HgMg₃S₂Te₂ (space group #156); PET-OMat-S+D3(BJ) (machine-learned potential); atomic volume 28 Å^3/atom
orthorhombic NiGe; PBE; atomic volume 14 Å^3/atom; vs expt.: volume 13.40 Å³/atom (diffraction)
CdHgSeTe (space group #160); Stillinger-Weber (force field); atomic volume 31 Å^3/atom
Zn₃O₂S (space group #44); MACE-MPA-0 (machine-learned potential); atomic volume 14 Å^3/atom